{"compound": "Hf3GeO8", "space_group": "P-43m", "method": "r2SCAN+rVV10", "density [g/cm³]": 9.64, "energy above competing phases [meV/atom]": 9, "cohesive energy [eV/atom]": 7.28}
{"compound": "HoVO4", "space_group": "I41/a", "method": "r2SCAN", "electronic permittivity": 4.66, "lowest optical vibration at Γ [cm⁻¹]": 117, "highest vibration at Γ, with the longitudinal shift [cm⁻¹]": 920, "mean frequency of the polar vibrations [cm⁻¹]": 202}
{"compound": "tetragonal PtO", "method": "HSE06", "theoretical least direct gap [eV]": 1.03}
{"compound": "Ca2HoZn3 (110) surface", "space_group": "P4/mmm", "method": "r2SCAN", "work function [eV]": 3.26}
{"compound": "Mn3FeS6", "space_group": "P1", "method": "HSE06", "theoretical band gap [eV]": 1.69}
{"compound": "BaZrO3", "space_group": "I4/mcm", "method": "r2SCAN", "formation energy [eV/atom]": -3.60, "expt.": "BaZrO3 (Pm-3m): formation enthalpy = -1780 kJ/mol (298 K, Barin's thermochemical tables)"}
{"compound": "Ba3NiO4", "space_group": "R3c", "method": "r2SCAN", "remark": "without LO-TO splitting", "highest zone-center phonon frequency [cm-1]": 588}
{"compound": "LaCu6Ag6", "space_group": "Immm", "method": "r2SCAN", "ratio of the second-greatest to the greatest of the three principal plasma energies": 0.97, "share of sunlight that a flat surface absorbs [%]": 27, "transmittance of daylight through a film 10 nm thick [%]": 39, "plasmonic quality −ε1/ε2 at 633 nm": 1.32, "reflectance at 633 nm [%]": 75, "contrast of the reflectance between polarisations at 633 nm [points]": 10}
{"compound": "CuBeGaSe3", "space_group": "I-42d", "system": "temperature: 300", "method": "r2SCAN", "lattice thermal conductivity along c at 300 K by the Boltzmann equation in r2SCAN [W/(m K)]": 7.37}
{"compound": "LiBC", "space_group": "P63/mmc", "system": "carriers: holes, per-atom: 0.1", "method": "r2SCAN", "superconducting temperature with 0.1 holes per atom in r2SCAN [K]": 43.3, "superconducting temperature by anisotropic theory with 0.1 holes per atom in r2SCAN [K]": 82.1, "electron-phonon coupling λ with 0.1 holes per atom in r2SCAN": 0.90, "logarithmic mean energy of the phonons that couple with 0.1 holes per atom in r2SCAN [meV]": 63.3}
{"compound": "Y2Sc2Ge2O", "space_group": "I4/mmm", "method": "r2SCAN", "bulk modulus [GPa]": 98}
{"compound": "ZrSnSe4", "space_group": "P-3m1", "system": "temperature: 600, bands: hse06, carriers: electrons, doping: 19", "method": "AMSET without the carriers' screening of phonons (r2SCAN's bands fitted to HSE06's, with spin-orbit coupling)", "Seebeck coefficient with 10¹⁹ electrons per cm³ at 600 K by AMSET [μV/K]": -410, "peak power factor with electrons at 600 K by AMSET [μW/(cm K²)]": 15.7, "peak power factor with electrons at 600 K by AMSET along the best axis [μW/(cm K²)]": 23.7, "ratio of the best axis's peak power factor with electrons at 600 K by AMSET to the worst axis's at that doping": 60.3, "peak figure of merit with electrons at 600 K for an assumed lattice": 0.59}
{"compound": "Na3SiTe3", "space_group": "P21/c", "method": "Boltzmann equation in r2SCAN", "mean width of the phonons, as a share of their frequency, at 300 K by the Boltzmann equation in r2SCAN [%]": 13.00}
{"compound": "Zr2PSe2", "space_group": "R-3m", "method": "r2SCAN+rVV10", "formation energy [eV/atom]": -1.57}
{"compound": "Sc4MgIn3 (211) surface", "space_group": "I4/mmm", "method": "r2SCAN", "surface energy [J/m2]": 1.28}
{"compound": "ScZr3N4", "space_group": "Pm-3m", "method": "r2SCAN", "resistivity at 300 K of a square wire 8 nm wide in r2SCAN, with any correction for spin-orbit coupling [μΩ cm]": 20.2, "Drude lifetime of the electrons at 300 K in r2SCAN, with any correction for spin-orbit coupling [fs]": 6.5, "phonon-limited resistivity at 77 K by Ziman's formula in r2SCAN, with any correction for spin-orbit coupling [μΩ cm]": 0.96, "plasma energy in r2SCAN, with any correction for spin-orbit coupling [eV]": 7.72, "rise of the phonon-limited resistivity with temperature at 300 K in r2SCAN, with any correction for spin-orbit coupling [% per K]": 0.446, "ratio of the highest to the lowest resistivity by direction": 1.00}
{"compound": "Li4Ni3Mn5O16", "space_group": "P2/m", "method": "HSE06", "theoretical band gap [eV]": 1.53}
{"compound": "Ba2TeBr2", "space_group": "P-3m1", "method": "r2SCAN+rVV10", "density [g/cm³]": 4.70, "energy above competing phases [meV/atom]": 32, "cohesive energy [eV/atom]": 4.33}
{"compound": "bismuthinite (Bi2S3)", "space_group": "Pnma", "method": "optB88-vdW", "net magnetic moment [μB/atom]": 0.00}
{"compound": "Zn2VO4", "space_group": "P4122", "method": "r2SCAN", "remark": "the magnetic order is undecided", "net magnetic moment [μB/atom]": 0.14}
{"compound": "CaCd3O4", "space_group": "Imm2", "system": "temperature: 300", "method": "Boltzmann equation in PET-MAD, on a structure that the potential relaxed and DFT didn't", "mean lattice thermal conductivity at 300 K by the Boltzmann equation in a learned potential [W/(m K)]": 12.38, "lattice thermal conductivity in its best direction at 300 K by the Boltzmann equation in a learned potential [W/(m K)]": 18.77, "lattice thermal conductivity in its worst direction at 300 K by the Boltzmann equation in a learned potential [W/(m K)]": 7.69, "ratio of the best direction's lattice thermal conductivity to the worst's at 300 K by the Boltzmann equation in a learned potential": 2.44, "mean lattice thermal conductivity with one isotope of each element at 300 K by the Boltzmann equation in a learned potential [W/(m K)]": 12.59, "mean width of the phonons, as a share of their frequency, at 300 K by the Boltzmann equation in a learned potential [%]": 2.58}
{"compound": "Er2GeO5", "space_group": "P21/c", "method": "Boltzmann equation in r2SCAN", "share of the lattice thermal conductivity that is tunnelling between modes at 300 K by the Boltzmann equation in r2SCAN [%]": 10.35, "ratio of the best direction's lattice thermal conductivity to the worst's at 300 K by the Boltzmann equation in r2SCAN": 1.51, "lattice thermal conductivity in its worst direction at 300 K by the Boltzmann equation in r2SCAN [W/(m K)]": 3.02, "mean width of the phonons, as a share of their frequency, at 300 K by the Boltzmann equation in r2SCAN [%]": 2.16, "mean lattice thermal conductivity in r2SCAN at 300 K [W/(m K)]": 3.84}
{"compound": "Zr6Sn2O", "space_group": "P4/mnc", "system": "partner: MgO(001), face: (0 0 1)", "method": "a learned potential, on a structure that it relaxed and DFT didn't", "work of adhesion to MgO(001) by a learned potential, on a structure that it relaxed and DFT didn't [J/m²]": 2.01, "wetting ratio with MgO(001) by a learned potential, on a structure that it relaxed and DFT didn't": 0.59}
{"compound": "KTlSiSe3", "space_group": "C2/m", "method": "G0W0 from r2SCAN (with r2SCAN's spin-orbit coupling added)", "theoretical least direct gap by G0W0 with spin-orbit coupling [eV]": 3.39, "theoretical excess of the least direct gap over the band gap by G0W0 with spin-orbit coupling [eV]": 0.31}